DFT results

beta-KBiS₂
functional: PBEsol+D3(BJ)
computed VBM–CBM gap: 1.37 eV
measured: band gap = 1.55 eV (powder, diffuse reflectance)